Al5Rh in I4/mcm, Cd_Al center (2-fold site), substitution level 1/20; r2SCAN meta-GGA; lattice parameter along the a axis 6.363 angstrom; c-axis length 9.888 angstrom; mean dopant-site bond length (CN = 2) 2.594 angstrom; change in average atomic volume 1.464 %
Hf2Ti2N3 in P-1, neutral Ti interstitial, 35-atom cell; MS-PBEl; density of electronic states g(E) within roughly 0.4 eV on either side of the Fermi level 0.415 states/eV per atom
InCdAsS(11-20) slab in R3m, 10.6-Å-thick slab; EV93; VBM depth below vacuum 5.02 eV
MnPd5Si in P4/mmm; r2SCAN meta-GGA; density of electronic states g(E) within roughly 0.4 eV on either side of the Fermi level 0.384 states/eV per atom; spin polarisation in the vicinity of the Fermi level 6.65 %; maximum site-projected spin moment 4.271 μB
Al3Ga4As7 in P1, neutral As_Ga center (site 2 of 2), pure-element reservoirs, 42-atom supercell; GGA-PBEsol; formation energy 1.93 eV
Ta2MgSe4 in Pnnm; MS2; harmonic mean of the directional hole effective masses 0.669 m₀
CrB-type zirconium monosilicide, Ti_Zr center, substitution level 1/12; optB88-vdW; density of electronic states g(E) within roughly 0.4 eV on either side of the Fermi level 0.357 states/eV per atom
BaLaCuS3 in P21/m, (010) surface, 4.1 Å film; GGA-PBEsol; VBM depth below vacuum 4.24 eV
MnO in R-3m, Fe substituting for Mn, under -3.6% of biaxial strain in the (0001) plane, 1 in 14; r2SCAN meta-GGA; computed largest energy gap near the Fermi level 1.107 eV; computed energy separation between the highest filled and lowest empty states 0.000 eV [experiment: undoped MnO (Fm-3m): band gap 4.13 eV (powder, UV-vis spectroscopy)]
Sn3Nb4(101) slab in I4/mmm, 3.5-Å-thick slab; GGA-PBEsol; workfunction 3.83 eV
ordered Ba0.5Sr0.5AgSb in P-3m1, neutral V_Sb center, calculated in a cell of 24 atoms; MS0 (remark: doubtful: the moment doesn't fit the electron count, so bands are partly filled on this k-mesh); total magnetic moment per cell 0.554 μB; maximum site-projected spin moment 0.025 μB
In3La5 in I4/mcm; GGA-PBEsol; lowest ω_opt(Γ) (< 0 if imaginary) 37.87 1/cm
Mo2NbSe4Te2, neutral V_Mo center (next to 6 Se) in a sheet, calculated in a cell of 27 atoms; r2SCAN meta-GGA; density of electronic states g(E) within roughly 0.4 eV on either side of the Fermi level 0.474 states/eV per atom
Au3Ag2MgCa in C2; HSE06 hybrid DFT; density of electronic states g(E) within roughly 0.4 eV on either side of the Fermi level 0.291 states/eV per atom; CaMgAg5–CaMgAu5 mixing energy (I-4m2 endmembers as reference) -40.22 meV/atom
Cu2Pd8Fe in C2/m; GGA-PBEsol; average volume per atom 13.8 A^3/atom
HgCd5S3TeSe2 in Cm; HSE06 hybrid DFT (remark: doubtful: it includes the strain energy of another functional's geometry); Cd5HgS3Te3–Cd5HgS3Se3 mixing energy (Cm endmembers as reference) 9.505 meV/atom